Computed values

Ir2B3 (iridium boride) (P63/mmc, No. 194) / r2SCAN+D3(BJ)-ATM / cell volume per atom 10.1 Å^3/atom
Rb2PdI6 (rubidium palladium iodide) (I4/m, No. 87) / r²SCAN / cell volume per atom 40.1 Å^3/atom; vs experiment: Rb2PdI6 (Fm-3m): volume = 38.87 Å³/atom (diffraction)
Mg5Hf3 (P4/mmm) / PET-OMat-S (machine-learned potential) / cell volume per atom 22.5 Å^3/atom
Mo-Ru compound MoRu3 (P63/mmc, No. 194) / HSE / cell volume per atom 13.7 Å^3/atom
Ta-Ir-Ni compound TaIrNi4 (F-43m, No. 216) / SevenNet-l3i5 (machine-learned potential) / cell volume per atom 12.2 Å^3/atom
Ag4In (R-3m) / r²SCAN / cell volume per atom 18.6 Å^3/atom
Pt-Sn compound PtSn4 (P4/nbm, No. 125) / PET-OMAD-S (machine-learned potential) / cell volume per atom 23.3 Å^3/atom; vs experiment: PtSn4 (Ccce): volume = 23.39 Å³/atom (diffraction)
NbPd2 (Immm) / PET-OMAD-S (machine-learned potential) / cell volume per atom 15.3 Å^3/atom
In2AlTe3 (indium aluminum telluride) (C2/m, No. 12) / rev-vdW-DF2 / cell volume per atom 34.1 Å^3/atom
AsCdSbSn (I212121, No. 24) / PET-MAD-S 1.6 (machine-learned potential) / cell volume per atom 31.5 Å^3/atom
PbCdSn2Te4 (C2/m) / PET-OMat-S (machine-learned potential) / cell volume per atom 32.5 Å^3/atom
Fe-Co compound Fe5Co (P2/m, No. 10) / HSE / cell volume per atom 12.2 Å^3/atom
ordered Cs0.75K0.25HfTe2 (R3m, No. 160) / BEEF-vdW / cell volume per atom 34.6 Å^3/atom
CCaFO3Rb (P-6m2, No. 187) / r2SCAN+D3(BJ)-ATM / cell volume per atom 14.8 Å^3/atom; vs experiment: CCaFO3Rb (P-62m): volume = 15.51 Å³/atom (293 K, diffraction)
Sr2PbB3P3O15 (C2) / r²SCAN / cell volume per atom 11.7 Å^3/atom
Sr8SnPbO12 (strontium tin lead oxide) (R-3, No. 148) / r²SCAN / cell volume per atom 15.8 Å^3/atom
Pb2UCoO6 (Fm-3m) / r²SCAN / cell volume per atom 13.8 Å^3/atom
Ca-La-Y compound Ca2LaY (P4mm, No. 99) / r²SCAN / cell volume per atom 39.1 Å^3/atom
ordered Cd0.75Hg0.25S0.5Se0.5 (R3m, No. 160) / PET-MAD-S 1.6+D3(BJ) (machine-learned potential) / cell volume per atom 26.8 Å^3/atom
ordered In0.8Ga0.2P (I-4m2, No. 119) / r²SCAN / cell volume per atom 24.6 Å^3/atom
Co-Cu compound Co5Cu7 (Cmmm, No. 65) / r²SCAN / cell volume per atom 11.3 Å^3/atom
Ba2Cu2O3S (Fmmm, No. 69) / r²SCAN / cell volume per atom 17.6 Å^3/atom
Cu2S2TeZr (C2/m, No. 12) / GGA-PBEsol / cell volume per atom 19.7 Å^3/atom
YCo2Ge2 (yttrium cobalt germanide) (I4/mmm, No. 139) / GGA-PBEsol / cell volume per atom 15.2 Å^3/atom